First-principles data

formula; space group; case; method; remark; result; experiment
CsCl-type MgPd; Pm-3m, no. 221; -; r²SCAN; -; atomic volume 16 Å3/atom; volume = 15.19 Å³/atom (diffraction)
TaZrS4; P-6m2; -; DFT-LDA; -; electronic DOS in a window of about ±0.2 eV centered on the Fermi energy 0.461 states/eV per atom; -
Co9Mn5; P3m1; -; GGA-PBEsol; -; "density ρ 9.461 g/cm³; mean NN distance 2.397 Å; unit-cell edge length a 2.444 Å; cell length c 27.32 Å; ⟨dNN⟩ (Mn site, 12-fold coordination) 2.420 Å"; -
WTi3O8; C222; +3% biaxial strain in the (010) plane, other dimensions held; PW91; -; net spin moment 0.1 μB/atom; -
ordered Mg0.5Cd0.5S0.5Se0.5; R3m, no. 160; -; GGA-PBE; -; calculated lowest direct bandgap 1.130 eV; -
V6PN2; P312, no. 149; -; r²SCAN; -; calculated bandgap 0.0 eV; -
CaCdF4; P4/nmm, no. 129; -; PBE+D3(BJ); -; enthalpy of formation -2.9 eV atom⁻¹; -
α-lead monoxide; P4/nmm, no. 129; -; LDA (VWN); -; hole effective mass (harmonic mean over directions) 2.612 m_e; -
cubic perovskite SrNbO3; Pm-3m, no. 221; -2.25% (001) biaxial strain, out-of-plane dimension fixed; MACE-MPA-0 (machine-learned potential); -; "strain energy 20.21 meV/atom; mean in-plane stress σ∥ (positive = tensile) -11.49 GPa"; -
HfNb3O8; R-3m, no. 166; -; GGA-PBEsol; -; enthalpy of formation -2.7 eV atom⁻¹; -
TiVO3; R-3, no. 148; -; GGA-PBE; -; "unit-cell edge length a 5.052 Å; cell length c 14.05 Å; density ρ 4.708 g/cm³; mean NN distance 1.961 Å"; -
orthorhombic GeS; Pnma; +2.4% biaxial strain in the (100) plane; rev-vdW-DF2; -; "unit-cell edge length a 10.45 Å; unit-cell parameter b 3.773 Å; cell length c 4.381 Å; density ρ 4.026 g/cm³; mean NN distance 2.457 Å; shortest Ge nearest-neighbour distance 2.457 Å"; "GeS (Pnma): a = 10.481, b = 3.646, c = 4.299 Å (diffraction, on the paper's own axes); unstrained GeS (orthorhombic, B16 type, Pnma): density = 4.2 g/cm³"
LiIn; Fd-3m; -; optB86b-vdW; -; atomic volume 20 Å3/atom; volume = 19.53 Å³/atom (diffraction)
Cd3SnTe4; Pm-3m, no. 221; -; DFT-LDA; -; electronic DOS in a window of about ±0.2 eV centered on the Fermi energy 0.217 states/eV per atom; -
NbWB4; P-6m2, no. 187; -; PET-OMat-S (machine-learned potential); -; atomic volume 10 Å3/atom; -
Eu2ZnO3; C2/c, no. 15; -; PBE+U; -; enthalpy of formation -2.6 eV atom⁻¹; -
CdHgSeTe; P3m1; -1% biaxial strain in the (0001) plane; r²SCAN; -; "strain energy 1.508 meV/atom; mean in-plane stress σ∥ (positive = tensile) -0.754 GPa"; -
ordered In0.5Al0.5P0.5As0.5; R3m, no. 160; under biaxial strain of -0.5% in the (0001) plane; GGA-PBEsol; -; lowest q = 0 optical phonon frequency ν_opt (minus sign if imaginary) 65.52 cm-1; -
HfTa2Nb2N5; I4/mmm, no. 139; -; PBEsol+SOC; -; electronic DOS in a window of about ±0.2 eV centered on the Fermi energy 0.362 states/eV per atom; -
ordered In0.4Ga0.6P; I-4m2, no. 119; -; GGA-PBE; -; atomic volume 23 Å3/atom; -
ε-cobalt monosilicide; -; -4.5% strain applied along the [110] axis; GGA-PBEsol; -; atomic volume 10 Å3/atom; -
CoCu; R-3m, no. 166; -; WC; -; net spin moment 0.8 μB/atom; -
ordered Sn0.125Si0.375Ge0.5; P3m1, no. 156; -; rSCAN; doubtful: it includes the strain energy of another functional's geometry; enthalpy of formation 0.1 eV atom⁻¹; -
2H-silicon carbide; P63mc, no. 186; +2.4% (10-10) biaxial strain, out-of-plane dimension fixed; GFN1-xTB (tight binding); without LO-TO splitting; ω_max(Γ) 655 cm-1; unstrained SiC (3C (zinc blende), F-43m): highest zone-centre phonon = 797.5 cm⁻¹ (292 K, FTIR reflectance)